First-principles data

SevenNet-0 (machine-learned potential) predicts that chalcopyrite SnMgSb₂ has a shear modulus (VRH average) of 9.44 GPa, a Young's modulus (Voigt–Reuss–Hill average) of 26.28 GPa, an elastic constant C11 of 50.10 GPa, an elastic constant C12 of 36.15 GPa, an elastic constant C13 of 35.60 GPa and an elastic constant C33 of 50.42 GPa.
r2SCAN gives Nb₂GaScO₈ (P1̄) (2 + 2 superlattice) an E_form of -3.00 eV per atom.
HSE12s gives PbSnO₂ (Pmm2) (3 + 3 superlattice) a calculated band-gap energy of 0.49 eV.
SCAN gives BaMg2AuZn (I4mm) an electronic density of states near the Fermi level (within about 0.4 eV) of 0.620 states/eV per atom.
HSEsol gives a sheet of CaMgSbI (two layers, turned 180°, I over Ca) a calculated min. direct gap of 2.718 eV.
PET-MAD-S 1.6 (machine-learned potential) predicts that InAuAgBa₂ (Pmmn) (2 + 2 superlattice) has a shear modulus (VRH average) of 14.37 GPa, a Young's modulus (Voigt–Reuss–Hill average) of 37.74 GPa, an isotropic Poisson ratio (VRH) of 0.313, a polycrystalline longitudinal sound velocity of 2.678 km/s, a polycrystalline shear wave velocity of 1.398 km/s and a Debye temperature ΘD from the average sound velocity of 147.7 K.
In the lab, GaCuO2 (R-3m) shows a volume of 11.32 Å³/atom (diffraction). r2SCAN gives delafossite GaCuO₂ an atomic volume of 10.9 Å^3/atom.
HSE06 gives SrAsH (R3m) a calculated band-gap energy of 1.34 eV.
PET-OMat-S (machine-learned potential) predicts that RhCr₂ (Fd3̄m) has a polycrystalline longitudinal sound velocity of 6.347 km/s, a polycrystalline shear wave velocity of 3.418 km/s and a Debye temperature ΘD from the average sound velocity of 490.8 K.
PBEsol predicts that CrCuTe₂ (R3̄m) has an E_form of 0.10 eV per atom.
PET-MAD-S 1.6+D3(BJ) (machine-learned potential) predicts that SnMgSbAs (Cc) has a Debye temperature ΘD from the average sound velocity of 214.2 K.
PET-MAD-S 1.6 (machine-learned potential) predicts that A15 IrMo₃ has an E_form of -0.09 eV per atom.
PBEsol+DMFT gives TiGe (Pnma) a max. long-lived d moment (PM state) of 0.060 μB, a largest instantaneous d-electron local moment of 1.642 μB and a quasiparticle mass renormalisation of 1.162.
LDA gives SiGe (P2₁) (2 + 2 superlattice) a lowest photon energy hν with α ≥ 10 μm⁻¹ of 1.238 eV, a reflectivity R(λ = 589 nm) of 63.74 %, an index of refraction at 589 nm of 6.577, a k (589 nm) of 3.893, an index of refraction at 193 nm of 0.715 and a k (193 nm) of 2.703.
PBEsol gives AuAgKFrTe₂ (P3̄m1) (2 + 2 superlattice) a shear modulus (VRH average) of 15.91 GPa, a Young's modulus (Voigt–Reuss–Hill average) of 40.42 GPa, an elastic constant C11 of 78.48 GPa, an elastic constant C12 of 37.76 GPa, an elastic constant C13 of 11.61 GPa and an elastic constant C33 of 29.34 GPa.
optB86b-vdW+U gives HfZnO₃ (R3c) a me* of 0.40 m_0.
MACE-MPA-0 (machine-learned potential) predicts that CoFeNbMg (P4/nmm) (1 + 1 superlattice) has a bulk modulus B of 167 GPa.
PET-OMat-S (machine-learned potential) gives RhCaSiN (P4/nmm) an E_form of -1.08 eV per atom.
HSE06 gives CsRbBr2Cl4 (R-3m) (1 + 1 superlattice) a calculated band-gap energy of 3.82 eV.
MACE-MPA-0 (machine-learned potential) predicts that CuPtIr (C2/m) has a shear modulus (VRH average) of 91.77 GPa, a Young's modulus (Voigt–Reuss–Hill average) of 243.6 GPa, an ω_max(Γ) of the simulation cell of 205.2 cm^-1, an isotropic Poisson ratio (VRH) of 0.327, a polycrystalline longitudinal sound velocity of 4.498 km/s and a polycrystalline shear wave velocity of 2.280 km/s.
r2SCAN predicts that ScAg4Sn (F-43m) has an electronic density of states near the Fermi level (within about 0.4 eV) of 0.673 states/eV per atom.
PET-OMat-S (machine-learned potential) predicts that CoFeSi (Pnma) has an E_form of -0.39 eV per atom.
PET-OMat-S (machine-learned potential) gives Cu₂AuS₂ (I4/mmm) an atomic volume of 17.6 Å^3/atom.
r2SCAN predicts that HgCdP₄ (F222) has a ρ_calc of 5.373 g/cc, an average nearest-neighbour interatomic distance of 2.338 Å, a lattice parameter a of 4.502 Å, a cell parameter along the b axis of 10.95 Å, a c-axis lattice parameter of 10.96 Å and an average distance from P to its 4 nearest neighbors of 2.417 Å.